DFT results

| formula | space group | case | method | remark | result | expt. |
|---|---|---|---|---|---|---|
| I-AuBr | - | sheared by +1.2% between the [001] and [100] axes | PBE+D3(BJ) | - | hole eff. mass (directional harmonic avg.) 0.417 m₀; strain energy Es 0.004 meV per atom; stress in shear 0.004 GPa | - |
| Sn2S3Se | P3m1, trigonal | - | rev-vdW-DF2 | - | mass per unit volume 4.795 g/cm³; average nearest-neighbor distance 2.625 Å; a 3.731 Å; lattice parameter c 11.85 Å; average of the 6 shortest interatomic distances from the Sn site 2.633 Å | - |
| InGaAl2Sb4 | P-4m2, tetragonal | - | DFT (PBE) | - | stiffness matrix element C33 69.22 GPa; stiffness matrix element C44 32.71 GPa; ν_VRH 0.256; Vickers hardness HV from an empirical formula 3.952 GPa; isotropic aggregate VP 4.092 km s⁻¹; polycrystalline transverse sound velocity 2.342 km s⁻¹ | - |
| TaNb2P3 | P-6m2 | - | DFT (PBEsol) | - | N(E) within ~0.2 eV of EF 0.203 states/eV per atom | - |
| α-Mg3Sb2 | - | (10-10)-plane biaxial strain: -3% | LAK | - | min. optical phonon freq. at Γ (imag. as negative) 37.11 cm-1 | - |
| LaLuO2S | P3m1, trigonal | (0001)-plane biaxial strain: +0.75% | PW91 | - | computed min. direct gap 2.748 eV | - |
| Sr2RuGeO6 | I4/m, tetragonal | at the lattice parameters of Sr2RuSnO6 | DFT (PBEsol) | - | magnetic moment 0.20 μ_B/atom | - |
| W2Re2S5Se3 | P3m1, trigonal | - | vdW-DF-cx | - | N(E) within ~0.4 eV of EF 0.436 states/eV per atom; degree of spin polarisation around EF 6.05 %; largest local magnetic moment (spin contribution) 0.161 Bohr magnetons | - |
| Ba2InGaO4F2 | I4/mmm, tetragonal | - | DFT (PBE) | doubtful: it includes the strain energy of another functional's geometry | formation enthalpy -2.40 eV atom⁻¹ | - |
| AuSn8Sb | C222, orthorhombic | (001)-plane biaxial strain: -1.6% | r2SCAN meta-GGA | - | first-shell Au bond distance (max.) 2.935 Å; perpendicular strain ε⊥ along the (001) normal 2.075 % | - |
| In4Ga2As3Sb3 | Amm2, orthorhombic | - | revPBE | - | N(E) within ~0.4 eV of EF 0.306 states/eV per atom | - |
| Ni6As2P | P-6, hexagonal | (0001)-plane biaxial strain: +0.75% | DFT-LDA | doubtful: the k-mesh, or the interpolation on it, may be too coarse | N(E) within ~0.2 eV of EF 0.664 states/eV per atom | - |
| GaAlP2 | P3m1, trigonal | at the lattice parameters of GaAlAs2 | PET-MAD-S 1.6 (machine-learned potential) | without LO-TO splitting | highest phonon wavenumber at q = 0 (without LO–TO splitting) 379 cm-1 | - |
| CaMg2Bi2 | P-3m1, trigonal | ε_biax = +1% in the (0001) plane, all other strains zero | DFT (PBE) | - | computed band gap 0.44 eV | - |
| Ba5Si3 | I4/mcm, tetragonal | - | DFT (PBEsol) | doubtful: it includes the strain energy of another functional's geometry | formation enthalpy -0.37 eV atom⁻¹ | Ba5Si3 (P4/ncc): formation enthalpy = -0.4394 eV/atom (powder, Knudsen effusion vapour pressures) |
| wurtzite ZnO | P63mc, hexagonal | uniaxial [0001] strain of -1% | DFT (PBE) | - | min. optical phonon freq. at Γ (imag. as negative) 91.65 cm-1 | - |